| Formula | Symmetry | System | Theory | Remark | Result | observed |
|---|---|---|---|---|---|---|
| Bi2Li | Cmcm | - | PBE | - | mean density of states in a window of roughly ±0.2 eV centred on EF 0.413 states/eV per atom | - |
| AlAs3Ga2 | P63mc | - | PET-MAD-S 1.6 (machine-learned potential) | - | volume 23 Å3/atom | - |
| Be3La2P4 | P-6m2 | - | PBEsol | - | cell parameter a 7.374 Å; c-axis lattice parameter 4.160 Å; D_calc 3.635 g cm⁻³; mean nearest-neighbour distance 2.290 Å | - |
| ZrTiN2 | P4/mmm | - | PBEsol | - | Debye temperature ΘD from the average sound velocity 772.9 K | - |
| TiGeO4 | P-4m2 | - | LDA | - | calculated bandgap 1.8 eV | - |
| Fe3Ni5 | Pmm2 | - | MEAM (force field) | - | B0 178 GPa | - |
| boron phosphide | P63/mmc | - | rVV10 | - | volume 17 Å3/atom | BP (F-43m): volume 11.68 Å³/atom (diffraction) |
| zircon-type thorium germanate | - | -3% strain along [100], no Poisson relaxation | HSE06 | - | calculated direct gap Eg,dir 6.012 eV | - |
| CoTa | P-6m2 | - | r2SCAN+rVV10 | - | mean density of states in a window of roughly ±0.2 eV centred on EF 0.927 states/eV per atom; ⟨vF⟩ 3.198 10⁵ m/s; spin polarization near EF -25.91 %; highest spin moment of any atom 1.291 Bohr magnetons | - |
| orthorhombic iron disulfide | - | +3% biaxial (001) strain at constant perpendicular cell length | PBE | - | mean nearest-neighbour distance 2.272 Å; smallest first-neighbour distance of sulfur 2.272 Å; distance from sulfur to the furthest atom in its first coordination sphere 2.336 Å | - |
| HfZrSi2O8 | Pmm2 | on the lattice of HfZrTi2O8 | PBEsol | - | calculated direct gap Eg,dir 1.132 eV | - |
| GeTa | Pm | - | PBEsol | - | average nearest-neighbor distance at the 4-coordinate Ta site 2.735 Å | - |
| TlMnF3 | Pm-3m | +2.25% uniaxial strain along [001], other dimensions held | r²SCAN | doubtful | harmonic average of the effective mass of holes over crystal directions 3.727 m_0 | - |
| Ti3FeSi4 | R3 | - | PBE | - | formation energy per atom -0.5 eV atom⁻¹ | - |
| HS2Ti | Cmcm | - | LDA | - | volume 14 Å3/atom | - |
| IrSi8Ti4W3 | Pm | - | PBE | doubtful: it includes the strain energy of another functional's geometry | formation energy per atom -0.3 eV atom⁻¹ | - |
| BiCd2O6Ta | R-3 | - | MACE-MPA-0 (machine-learned potential) | - | volume 14 Å3/atom | - |
| CdMgSi | I-4m2 | - | PBEsol | - | formation energy per atom 0.3 eV atom⁻¹ | - |
| FePd | C2/m | - | PET-OMat-S (machine-learned potential) | without LO-TO splitting | highest Γ-point phonon frequency 247 cm-1 | - |
| ordered Sn0.5Ge0.5Te | R3m | - | LDA | - | calculated bandgap 0.2 eV | - |
| rock-salt zinc oxide | - | +1% biaxial (001) strain at constant perpendicular cell length | HSE06 | - | calculated direct gap Eg,dir 3.717 eV | unstrained ZnO (wurtzite, P63mc): band gap 3.35 eV (300 K, direct) |
| Ga2InO6Sc | R3 | -2.4% [1-100] uniaxial strain | PBEsol | - | effective mass of electrons 0.30 m_0 | - |
| BiS2 | C2/m | - | PBE+D3(BJ) | - | harmonic average of the effective mass of holes over crystal directions 0.315 m_0 | - |
| TaCr5N6 | Cm | - | PBE | - | mean density of states in a window of roughly ±0.4 eV centred on EF 0.636 states/eV per atom; spin polarization near EF 4.79 %; highest spin moment of any atom 0.597 Bohr magnetons | - |